DFT results

Q: What does HSEsol give for monoclinic Ca3RhC4 (space group No. 12)?
A: The calculated E_gap is 0.0 eV.

Q: What does AK13 give for orthorhombic ordered MgS0.2Se0.8 (space group No. 71) ([010] axis strained by +3.6%, remaining dimensions unchanged)?
A: The calculated E_gap is 3.4 eV.

Q: What does HSE06 give for hexagonal Ni5In (space group No. 189) (using the Cu5In cell parameters) (remark: doubtful: the cell isn't fully relaxed)?
A: The calculated E_gap is 0.0 eV.

When Cu2HgI4 (I-42m) is measured, the band gap is 1.96 eV (film, optical measurement).
Task: estimate the LAK result for β-Cu2HgI4 (space group I-42m) (-1.5% uniaxial strain along [001]).
Answer: calculated E_gap 1.1 eV

Task: estimate the HISS result for rhombohedral ordered GaP0.6Sb0.4 (space group No. 160) (+0.8% uniaxial deformation along [11-20]).
Answer: calculated E_gap 0.7 eV

Task: estimate the r2SCAN result for beta1-Cu3Al (space group No. 225).
Answer: calculated E_gap 0.0 eV

Measurements on unstrained Co2Si (Pnma) find a band gap of 0 eV (metallic, no gap).
Q: What does HSE06 give for cubic Co2Si (space group No. 225) ((001) biaxial strain, ε = -2%)?
A: The calculated E_gap is 0.0 eV.

Task: estimate the HISS+SOC result for tetragonal K2SrIn (space group No. 123).
Answer: calculated E_gap 0.0 eV

Q: What does HLE16 give for orthorhombic Li2PbSSe2 (space group No. 36)?
A: The calculated E_gap is 1.1 eV.

Task: estimate the r2SCAN result for tetragonal ordered Zr0.5Ti0.5PdSi (space group No. 115).
Answer: calculated E_gap 0.8 eV

Q: What does HSE03+SOC give for tetragonal HfV2In4 (space group No. 139)?
A: The calculated E_gap is 0.0 eV.

Measurements on AgAlTe2 (chalcopyrite, I-42d) find a band gap of 2.2 eV.
Q: What does r2SCAN0 give for tetragonal AgAlTe2 (space group No. 84)?
A: The calculated E_gap is 3.6 eV.